DFT results

[WC] Au2 Ca1 Ga1 Mg1 [I-4m2]: theoretical band gap E_g = 0.00 eV
[PBEsol] C2 Nb1 W1 [Pmm2], on the lattice of WMoC2: theoretical band gap E_g = 0.00 eV
[HSE06] Hf1 Pd2 Si1 [P63/mmc], on the lattice of HfPd2Al: theoretical band gap E_g = 0.00 eV
[HSE06] Al1 Mn1 Pt1 Rh1 [F-43m], on the lattice of MnCoPtAl: theoretical band gap E_g = 0.00 eV
[vdW-DF3-opt1] C1 N3 Zr4 [R-3m], at 6 GPa: theoretical band gap E_g = 0.00 eV
[HSE06] Cd2 Pb1 Se1 Te2 [Cm], +0.75% uniaxial strain along [010]: theoretical band gap E_g = 1.77 eV
[HSE06] Pd1 Zr2 [C2/m]: theoretical band gap E_g = 0.00 eV
[HSE06] F3 Li3 Mo1 O3 [R3], +2% biaxial strain in the (0001) plane: theoretical band gap E_g = 5.60 eV
[r²SCAN] A15 Nb3Ge [Pm-3n]: theoretical band gap E_g = 0.00 eV [experimental value: band gap = 0 eV (a metal, no gap)]
[HSE12+SOC] C2 N2 Nb3 Zr1 [P3m1], on the lattice of TaNb3C2N2: theoretical band gap E_g = 0.00 eV
[HISS] C1 Pd1 Sc3 [I4/mcm]: theoretical band gap E_g = 0.00 eV
[PBEsol] Ag2 S1 [Cmcm]: theoretical band gap E_g = 0.95 eV [experimental value: Ag2 S1 (P21/c): band gap = 1.1 eV]
[DD-RSH-CAM] ordered Mg0.5Hg0.5SnP2 [I-4], +0.8% uniaxial strain along [001]: theoretical band gap E_g = 1.27 eV
[HSE06] Bi1 O8 Sb1 V2 [P2]: theoretical band gap E_g = 3.65 eV
[HSE06] ordered Zn0.4Cd0.6S0.6Se0.4 [R3m]: theoretical band gap E_g = 1.55 eV
[DD-r2SCANH] Ca1 Cd1 K2 Sb2 [P-4m2], +2.4% uniaxial strain along [100], other dimensions held: theoretical band gap E_g = 1.56 eV
[r²SCAN] Ba2Cu3Se5 [Cmmm]: theoretical band gap E_g = 0.00 eV
[B3PW91] Ca1 Cl2 Cs2 I2 [I4/mmm], +3% uniaxial strain along [100], other dimensions held: theoretical band gap E_g = 5.72 eV
[RS-DDH] O1 Po1 Sr2 [P4/nmm], +3% shear strain between [001] and [110]: theoretical band gap E_g = 2.95 eV
[DD-r2SCANH] Cs2 F6 In1 Rb1 [R-3]: theoretical band gap E_g = 10.94 eV
[B3PW91] Cl3 Cs1 Mg1 [Pm-3m], on the lattice of CsCdCl3: theoretical band gap E_g = 5.16 eV [experimental value: unstrained Cl3 Cs1 Mg1 (P63/mmc): band gap = 8.5 eV]
[HSE06] Pt1 Ti2 [C2/m]: theoretical band gap E_g = 0.00 eV
[LDA (VWN)] Bi1 Mg1 Zr1 [P4/nmm]: theoretical band gap E_g = 0.00 eV
[PBEsol] B4 Mo1 Nb1 Ta2 [Amm2]: theoretical band gap E_g = 0.00 eV